Simulation summary

| formula | symmetry | case | method | remark | result | expt. |
|---|---|---|---|---|---|---|
| Y3In3Se5S | Cm, no. 8 | - | HSE06 | - | calculated band gap 0.99 eV | - |
| La2Zn4Ge2CN | C2/m, no. 12 | - | r2SCAN | - | density 6.852 g/cm³; mean distance to the nearest neighbour 2.233 Å; lattice constant a 12.25 Å; lattice constant b 3.895 Å; lattice constant c 7.217 Å; β of the conventional cell 90.23 ° | - |
| Y4PtAl3 | Pmm2, no. 25 | neutral vacant yttrium site (Vac_Y) (next to 6 Al and 1 Pt), 32-atom supercell, referenced to the pure elements | PBEsol | - | defect formation energy 2.74 eV | - |
| CuInSe2 | C2 | - | rVV10 | - | bulk modulus 30 GPa | CuInSe2 (I-42d): bulk modulus = 72 GPa (X-ray diffraction in a diamond anvil cell) |
| Mg6RhIn2 | P31m, no. 157 | neutral vacant indium site (Vac_In), 54-site supercell | PBEsol | - | density of states within about 0.4 eV of the Fermi level 0.381 states/eV per atom | - |
| NiCu2Sn4(10-11) surface | R-3m, no. 166 | 10.8-Å-thick slab | r2SCAN | - | density of states within about 0.2 eV of the Fermi level 0.385 states/eV per atom | - |
| Nb3Au2 | I4/mmm, no. 139 | germanium atom occupying a gold lattice site (Ge_Au), 1-in-10 replacement | r2SCAN | - | lattice constant a 3.401 Å; lattice constant c 15.25 Å; mean distance from the doped site to its 14 nearest neighbours 3.035 Å; change in volume per atom -0.280 % | - |
| double perovskite Cs2AgAuCl6(100) surface | I4/mmm, no. 139 | 7.2-Å-thick slab | HSE06 | - | mean distance to the nearest neighbour 2.569 Å; distance between the film's outermost nuclei 7.048 Å; shortest distance between two atoms 2.291 Å | - |
| Ag3NO3Se | R3c, no. 161 | beryllium atom occupying a nitrogen lattice site (Be_N), 1-in-4 replacement | PET-OMat-S (machine-learned potential) | - | substitution energy -0.57 eV | - |
| Pb6Se5Te | P-3m1, no. 164 | - | r2SCAN | doubtful | hole mass (harmonic mean over directions) 0.141 m_e | - |
| ScAlGe(010) surface | Cmcm, no. 63 | 4.9-Å-thick slab | r2SCAN | - | mean distance to the nearest neighbour 2.758 Å; distance between the film's outermost nuclei 3.023 Å; shortest distance between two atoms 2.757 Å | - |
| TaMoN | P4/nmm, no. 129 | lanthanum atom occupying a tantalum lattice site (La_Ta), with 25% lanthanum | PBEsol | - | density of states within about 0.4 eV of the Fermi level 0.363 states/eV per atom | - |
| Mg3Bi2 | - | film, in (0001) orientation,, with a thickness of about 14 Å | HSE12s | - | electron affinity 4.74 eV | - |
| Sc3Au2Ga4 | C2/m | (001) surface, 14.6 Å film | SG4 | - | work function 3.98 eV | - |
| Ti3Ge | I4/mmm | Sn substituting for Ge, 1 in 9 | HSE06 | - | density of states within about 0.4 eV of the Fermi level 0.680 states/eV per atom | - |
| Na2BSO4F3 | P-1 | - | HSE06 | - | calculated widest gap near the Fermi level 7.814 eV; calculated gap between filled and empty levels 7.814 eV | - |
| U2CuAuSn2 | P-6m2 | - | PBEsol | - | density of states within about 0.4 eV of the Fermi level 1.469 states/eV per atom; spin polarisation near the Fermi level 38.19 %; largest spin moment on one atom 1.901 μB | - |
| ordered Cd0.4Zn0.6S(010) surface | Cm, no. 8 | 5.8-Å-thick slab | WC | doubtful: it includes the strain energy of another functional's geometry | surface energy 0.58 J/m2 | - |
| Fe5Al6 | Immm | (001) surface, 5.9 Å film | r2SCAN | - | calculated band gap 0.00 eV | - |
| DyAu2In(110) surface | Fm-3m, no. 225 | 4.9-Å-thick slab | PBEsol | - | calculated band gap 0.00 eV | - |
| Ag2MnSnS4 | I-42m, no. 121 | aluminum atom occupying a tin lattice site (Al_Sn), 1-in-4 replacement | PBEsol+DMFT | - | largest lasting moment of a d shell in the paramagnet 4.399 μB; largest instantaneous moment of a d shell 4.457 μB | - |
| La3Te4 | I-43d, no. 220 | neutral vacant tellurium site (Vac_Te), 28-atom cell, Te-rich growth conditions | PBEsol | - | defect formation energy 3.10 eV | - |
| Hf3Nb2C3N2 | - | film, in (110) orientation,, ≈9-Å-thick layer with the outermost C substituted by Ge, indices in the ordered crystal's lattice basis | BEEF-vdW | - | work function 4.65 eV | - |
| ordered W1.5Mo1.5Al | Pmm2, no. 25 | silicon atom occupying an aluminum lattice site (Si_Al) (site 1 of 2), 1-in-8 replacement | SG4 | doubtful: it includes the strain energy of another functional's geometry | substitution energy -0.53 eV | - |